compound & symmetry & case & functional & remark & result & measured \\
\hline
YOs2Al2B & No. 123 & - & TM & - & energy of formation -0.48 eV/atom & - \\
M'-LuTaO4 & P2/c & -2.4% biaxial strain in the (100) plane & DFT-r2SCAN & - & lattice constant a 5.124 Å; lattice constant b 5.296 Å; lattice constant c 5.107 Å; density 10.11 g/cm³; mean distance to the nearest neighbour 1.958 Å; shortest distance from Ta to its first shell of neighbours 1.867 Å & LuTaO4 (M'-type fergusonite, P2/a, P2/c): a = 5.237, b = 5.424, c = 5.058 Å (ceramic, P2/a setting, powder XRD, on the paper's own axes); unstrained LuTaO4 (phase not stated): density 9.75 g/cm³ \\
DySc4 & I4/mmm & - & MACE-MPA-0 (machine-learned potential) & - & bulk modulus 49 GPa & - \\
Cd2SnSiAs4 & No. 121 & +1.2% uniaxial strain parallel to [100] & r2SCAN+SOC & - & density of states within about 0.2 eV of the Fermi level 0.048 states/eV per atom & - \\
ilmenite-type zinc metastannate & No. 148 & - & DFT-HSE06 & without LO-TO splitting & top optical phonon 646 cm-1 & - \\
MoWO4 & No. 123 & - & DFT (LDA) & doubtful: a missing or small moment may come from starting with too little spin, or none & largest spin moment on one atom 1.313 μB & - \\
Y2Au3Zn & No. 166 & - & DFT-HSE06 & - & density of states within about 0.2 eV of the Fermi level 0.511 states/eV per atom & - \\
Ba2CaAl & No. 123 & - & MACE-MPA-0 (machine-learned potential) & - & energy of formation -0.03 eV/atom & - \\
In2B5N4As3 & No. 8 & - & DFT-PBEsol & - & density of states within about 0.4 eV of the Fermi level 0.204 states/eV per atom & - \\
Ta3Ag2 & No. 69 & - & r2SCAN+SOC & - & density of states within about 0.4 eV of the Fermi level 0.584 states/eV per atom & - \\
MgIn2 & P-62m & - & DFT-r2SCAN & doubtful & density of states within about 0.2 eV of the Fermi level 0.454 states/eV per atom & - \\
Ag2ZnSiSSe3 & No. 8 & (100) biaxial strain, ε = -0.8% & DFT-PBEsol & - & volume 22.4 Å³/atom & - \\